First-principles data

ilmenite CdSnO3 (R-3) by HSE => magnetization M 0.0 Bohr magnetons per atom
CaGeO5Zr (No. 2) by HSEsol => computed direct band gap 5.70 eV, mass density 4.53 g/cm³, energy relative to competing phases 18 meV atom⁻¹
chalcopyrite CuGaSe2 (No. 122) by HSE => computed VBM–CBM gap 1.4 eV; vs measured: band gap 1.68 eV (chalcopyrite)
O4SbTl3 (No. 173) by r2SCAN+rVV10 => rigidity modulus 8 GPa, tensile modulus 18 GPa
NbSbZr (No. 139) by GGA-PBEsol => E_f -0.6 eV atom⁻¹
BaO88Sr7Ta32 (No. 149) by r²SCAN => E_f -3.2 eV atom⁻¹
Al2Mg2Se5 (No. 164) by r2SCAN+rVV10 => shallow-donor binding energy in the hydrogenic effective-mass approximation 38.4 meV, orbit radius of a donor electron in the hydrogenic model 20.2 angstrom, total (electronic + ionic) dielectric constant ε0 for screening of a point charge 9.3
La2Sc2O5 (Imma) by r²SCAN => magnetization M 0.0 Bohr magnetons per atom
La2WN3 (Immm) by r²SCAN => rigidity modulus 83 GPa, tensile modulus 211 GPa
HfZr4N5 (I4/m) by the RPA on formation and cohesion (on r2SCAN's orbitals) (remark: from hcp Zr) => RPA-calculated E_form -1.84 eV atom⁻¹
CuGdO8W2 (No. 2) by r2SCAN+U (remark: the magnetic order is undecided) => highest magnetic moment on any atom 6.87 μ_B, saturation magnetization 0.54 T, lowest energy among non-FM spin configurations, referenced to FM 0.0 meV per magnetic atom
cubic NZr, dilute limit of Cu doping by r²SCAN => solution energy of Cu relative to its pure element 1.37 eV, Cu dissolution enthalpy under solute-saturated conditions 1.37 eV, change in supercell volume due to one Cu atom -2.0 Å^3, ΔH_sol(saturation) − ΔH_sol(elemental reference) 0.00 eV
tetragonal spinel CuO4Rh2, (1 0 1) face by RPBE (remark: on (101), with the saddle 0.40 eV below the gas) => dissociative adsorption barrier of gas-phase H2 (RPBE) 0.00 eV
CrCuO6Te (No. 34), (1 1 0) face by r2SCAN+U => surface formation energy 0.7 J m-2
delafossite CuTaN2 (R-3m) by r2SCAN+rVV10 => volume 12 Å³ per atom; vs measured: volume 12.38 Å³/atom (293 K, diffraction)
polar orthorhombic O2Zr by a search for hops corrected in HSE06 (with a learned potential, which alone relaxed some or all structures) (remark: here with no correction for the supercell's size) => O vacancy migration barrier for 3D diffusion (HSE06) 0.73 eV